Formula; Symmetry; System; experiment; Theory; Result
LiLaVAs₂; Pmmm, No. 47; ferromagnetic (001) planes stacked antiferromagnetically; -; PBEsol; volume 19.0 Å³ per atom
cubic lead(II) zirconate; -; Pmmm initial structure; -; PBE; computed band gap 2.45 eV
LiBaF3; Pm-3m; +4.5% shear strain between [110] and [001]; -; MS2; "energy relative to the unstrained cell 3.373 meV/atom; shear stress 2.301 GPa"
Al₂GaNP₂; P3m1, No. 156; P = 3 GPa; -; RPBE; volume 17.5 Å³ per atom
Zr₃TaAl₂C₂; P3m1, No. 156; +1.5% [0001] uniaxial strain, lateral dimensions fixed; -; PBE; "density of states within about 0.2 eV of the Fermi level 0.360 states/eV per atom; energy relative to the unstrained cell 2.566 meV/atom; uniaxial stress, positive in tension 3.414 GPa"
YRh3C; Pm-3m; +3% uniaxial strain along [111], other dimensions held; -; PBEsol; lowest optical phonon at the zone centre (negative if imaginary) 94.07 cm⁻¹
K₂SnF₆ (dipotassium hexafluorostannate); P3̄, No. 147; -; -; HSE06@PBE; computed band gap 7.68 eV
CuAu-ordered CuInS2; P-4m2; -1% uniaxial strain along [100]; unstrained CuInS2 (I-42d): volume 21.22 Å³/atom (diffraction); PBEsol; volume 20.7 Å³ per atom